DFT results

LDA gives ZnSe (P63/mmc) (remark: doubtful) a density of states within about 0.2 eV of the Fermi energy of 0.068 states/eV per atom.
PBE predicts that NbRuPtCu (P4mm) has a density of states within about 0.2 eV of the Fermi energy of 0.326 states/eV per atom and a Fermi-surface average of vF of 3.494 10⁵ m/s.
PBEsol gives CrB-type TaB a density of states within about 0.2 eV of the Fermi energy of 0.207 states/eV per atom, a Fermi-surface average of vF of 6.642 10⁵ m/s, a direction-averaged Drude plasma frequency of 5.166 eV and a ⟨ρλ⟩ (orientational average) of 13.84 10⁻¹⁶ Ω m².
LDA gives B2 TiRu (Pm-3m) a density of states within about 0.2 eV of the Fermi energy of 0.277 states/eV per atom, a Fermi-surface average of vF of 6.856 10⁵ m/s, a direction-averaged Drude plasma frequency of 5.216 eV and a ⟨ρλ⟩ (orientational average) of 13.47 10⁻¹⁶ Ω m².
PBEsol predicts that D022 NbAl₃ has a density of states within about 0.2 eV of the Fermi energy of 0.133 states/eV per atom, an isotropic shear modulus μ (Hill approximation) of 110.6 GPa, a modulus of elasticity (Hill average) of 260.2 GPa, an elastic stiffness c11 of 258.2 GPa, an elastic stiffness c12 of 101.2 GPa and an elastic stiffness c13 of 50.37 GPa.
PBE predicts that Pt2Ga3 (P-3m1) (on the lattice of Pt2Al3) has a density of states within about 0.2 eV of the Fermi energy of 0.228 states/eV per atom.
Experimentally, NbN (Fm-3m) has a plasma energy of 9.15 eV (film, Drude-Lorentz fit to a published dielectric function) and a plasma energy of 7.17 eV (film, 295 K, Drude-Lorentz fit to published optical spectra). PBEsol gives δ′-NbN (P63/mmc) a density of states within about 0.2 eV of the Fermi energy of 0.200 states/eV per atom, a Fermi-surface average of vF of 4.770 10⁵ m/s, a direction-averaged Drude plasma frequency of 3.476 eV, a bare in-plane plasma frequency ωp,ab of 3.245 eV, an intraband plasma energy for polarisation parallel to the c axis of 3.898 eV and a ⟨ρλ⟩ (orientational average) of 20.73 10⁻¹⁶ Ω m².
optB86b-vdW predicts that ScAu₂ (I4/mmm) has a density of states within about 0.2 eV of the Fermi energy of 0.364 states/eV per atom and a Fermi-surface average of vF of 5.727 10⁵ m/s.
PBE predicts that AgCuSn₂ (P3̄m1) has a density of states within about 0.2 eV of the Fermi energy of 0.359 states/eV per atom and a Fermi-surface average of vF of 10.25 10⁵ m/s.
r2SCAN gives TaTiMo2 (Fm-3m) a density of states within about 0.2 eV of the Fermi energy of 1.181 states/eV per atom, a Fermi-surface average of vF of 4.997 10⁵ m/s, a direction-averaged Drude plasma frequency of 7.836 eV and a ⟨ρλ⟩ (orientational average) of 4.999 10⁻¹⁶ Ω m².
WC gives L12 ScAl3 (Pm-3m) (+2.4% biaxial strain in the (111) plane) a density of states within about 0.2 eV of the Fermi energy of 0.348 states/eV per atom and a Fermi-surface average of vF of 6.676 10⁵ m/s.
PBEsol gives beta-Sn (I4₁/amd) ((001) in-plane biaxial strain of +1.5%) a density of states within about 0.2 eV of the Fermi energy of 0.481 states/eV per atom, a Fermi-surface average of vF of 12.78 10⁵ m/s, a direction-averaged Drude plasma frequency of 9.147 eV, a bare in-plane plasma frequency ωp,ab of 9.417 eV, an intraband plasma energy for polarisation parallel to the c axis of 8.583 eV and a ⟨ρλ⟩ (orientational average) of 8.155 10⁻¹⁶ Ω m².
PBEsol gives TiRhAl2 (P3m1) (on the lattice of TiAgAl2) a density of states within about 0.2 eV of the Fermi energy of 0.896 states/eV per atom, a Fermi-surface average of vF of 2.563 10⁵ m/s, a direction-averaged Drude plasma frequency of 3.740 eV, a bare in-plane plasma frequency ωp,ab of 3.933 eV, an intraband plasma energy for polarisation parallel to the c axis of 3.320 eV and a ⟨ρλ⟩ (orientational average) of 10.02 10⁻¹⁶ Ω m².
PBE predicts that rock salt ScN (Fm3̄m) has a density of states within about 0.2 eV of the Fermi energy of 0.020 states/eV per atom.
PBEsol gives AlCu (Pmmn) a density of states within about 0.2 eV of the Fermi energy of 0.245 states/eV per atom, a Fermi-surface average of vF of 8.234 10⁵ m/s, a direction-averaged Drude plasma frequency of 6.641 eV and a ⟨ρλ⟩ (orientational average) of 11.24 10⁻¹⁶ Ω m².
As measured, Mo (Im-3m) has a shear modulus of 122 GPa (bcc), a Young's modulus of 330 GPa (bcc), a C11 of 460 GPa (bcc) and a C12 of 172 GPa (single crystal, 293 K). PBEsol gives Mo (Im-3m) a density of states within about 0.2 eV of the Fermi energy of 0.622 states/eV per atom, a Fermi-surface average of vF of 8.047 10⁵ m/s, an isotropic shear modulus μ (Hill approximation) of 128.8 GPa, a modulus of elasticity (Hill average) of 335.2 GPa, an elastic stiffness c11 of 497.8 GPa and an elastic stiffness c12 of 171.6 GPa.
PBE gives hexagonal close-packed Zn (at 4 gigapascals) a density of states within about 0.2 eV of the Fermi energy of 0.190 states/eV per atom and a Fermi-surface average of vF of 14.72 10⁵ m/s.
r2SCAN gives MoSi₃C₄ (P3m1) a density of states within about 0.2 eV of the Fermi energy of 0.159 states/eV per atom.
r2SCAN gives TaP₂ (P6/mmm) a density of states within about 0.2 eV of the Fermi energy of 0.590 states/eV per atom, a Fermi-surface average of vF of 7.553 10⁵ m/s, a direction-averaged Drude plasma frequency of 9.375 eV, a bare in-plane plasma frequency ωp,ab of 9.164 eV, an intraband plasma energy for polarisation parallel to the c axis of 9.784 eV and a ⟨ρλ⟩ (orientational average) of 5.537 10⁻¹⁶ Ω m².
In the lab, unstrained Pd (Fm-3m) shows a plasma energy of 5.67 eV (from infrared Drude fit, optical). LDA gives face-centered cubic Pd (shear strain of +3.38% between the [110] and [001] directions) a density of states within about 0.2 eV of the Fermi energy of 2.005 states/eV per atom, a Fermi-surface average of vF of 3.077 10⁵ m/s, a direction-averaged Drude plasma frequency of 7.755 eV, a ⟨ρλ⟩ (orientational average) of 3.984 10⁻¹⁶ Ω m², an elastic strain energy of 4.166 meV per atom and a τ of 2.953 GPa.
In the lab, Ir (Fm-3m) shows a product of resistivity and mean free path of 3.8 10⁻¹⁶ Ω m² (film, 295 K, by Fuchs' model, Fuchs-Sondheimer fit of resistivity against thickness). r2SCAN gives face-centered cubic Ir (+2.4% [001] uniaxial strain) a density of states within about 0.2 eV of the Fermi energy of 0.891 states/eV per atom, a Fermi-surface average of vF of 8.114 10⁵ m/s, a direction-averaged Drude plasma frequency of 10.61 eV, a bare in-plane plasma frequency ωp,ab of 10.55 eV, an intraband plasma energy for polarisation parallel to the c axis of 10.73 eV and a ⟨ρλ⟩ (orientational average) of 3.777 10⁻¹⁶ Ω m².
In experiments on Ca (Fm-3m), the shear modulus is 7.5 GPa (fcc), the Young's modulus is 19.5 GPa, the C11 is 27.8 GPa (inelastic neutron scattering) and the C12 is 18 GPa. AM05 gives fcc Ca (Fm-3m) a density of states within about 0.2 eV of the Fermi energy of 1.258 states/eV per atom, a Fermi-surface average of vF of 3.635 10⁵ m/s, an isotropic shear modulus μ (Hill approximation) of 8.49 GPa, a modulus of elasticity (Hill average) of 21.96 GPa, an elastic stiffness c11 of 22.60 GPa and an elastic stiffness c12 of 15.22 GPa.
LDA gives PbSiGe₂ (P4̄m2) a density of states within about 0.2 eV of the Fermi energy of 0.085 states/eV per atom, an isotropic shear modulus μ (Hill approximation) of 32.55 GPa, a modulus of elasticity (Hill average) of 82.89 GPa, an elastic stiffness c11 of 108.8 GPa, an elastic stiffness c12 of 30.41 GPa and an elastic stiffness c13 of 44.51 GPa.
PBEsol gives NiAgCu₂ (P4/mmm) a density of states within about 0.2 eV of the Fermi energy of 0.516 states/eV per atom, a Fermi-surface average of vF of 4.753 10⁵ m/s, an isotropic shear modulus μ (Hill approximation) of 54.40 GPa, a modulus of elasticity (Hill average) of 147.1 GPa, an elastic stiffness c11 of 208.6 GPa and an elastic stiffness c12 of 136.8 GPa.